With r2SCAN, we obtain for ordered LuSe0.75S0.25 (R-3m) a magnetic moment of 0.00 μB per atom.

With HSE06, we obtain for NbVS4Br4 (C2) a theoretical band gap Eg of 2.24 eV.

With HSE06, we obtain for Ta2O5 (C2/m) a theoretical smallest valence-to-conduction band separation at the same k-point of 4.63 eV. In experiments on Ta2O5 (Amm2), the band gap is 4.0 eV (powder, diffuse reflectance).

With crystal optics for second-harmonic generation (r2SCAN's bands, shifted to HSE06's gap), we obtain for r-BN (wavelength: 1064) a SHG walk-off angle (best PM direction, 1064 nm fundamental) of 10.1 degrees, a birefringence at 1064 nm of 0.465 and a shortest wavelength generated by phase-matched frequency doubling of 228 nm. In experiments on BN (hexagonal layered (hBN), P63/mmc), the size of the birefringence is 0.9 (single crystal, at 250 nm, optically negative, imaging spectroscopic ellipsometry).

Calculations on Ba2SrW2O9 (P-1) with PBEsol yield a theoretical smallest valence-to-conduction band separation at the same k-point of 3.76 eV.

With HSE06, we obtain for NaSbSe2 (C2/c) a theoretical smallest valence-to-conduction band separation at the same k-point of 0.90 eV. When NaSbSe2 (Fm-3m) is measured, the band gap is 1.3 eV (298 K, approximate).

With r2SCAN, we obtain for Nb6Mo2C7 (P4_332) a width of the photon-energy range with indefinite permittivity of 0.00 eV, a C*ab of 6, a L* of 80, a CIELAB red–green component of 2, a b* color value (+ yellow, − blue) of 5 and a minimum ħω_p over polarizations of 3.33 eV.

Calculations on MgBe2As2 (P-3m1) with HSE06, of the electrons alone, at long wavelengths yield a Δn of 0.039 and an optical refractive index of 3.080.

Calculations on Be2ThB2O7 (Pmn21) with r2SCAN yield an average volume per atom of 8.4 A^3/atom.

Calculations on NaScF3 (Cmcm) with r2SCAN+rVV10 yield a largest atom-resolved magnetic moment of 0.35 Bohr magnetons, a volume magnetization μ0M of 0.00 T and an energetic preference for ferromagnetism over the lowest-lying alternative ordering of -125 meV per magnetic atom.

Calculations on InF3 (R-3c) with HSE06 yield a theoretical band gap Eg of 6.51 eV. As measured, it has a band gap of 8.2 eV.

Calculations on SrZn(CN2)2 (I-42d) with PBEsol yield a density ρ of 3.59 g/cm3.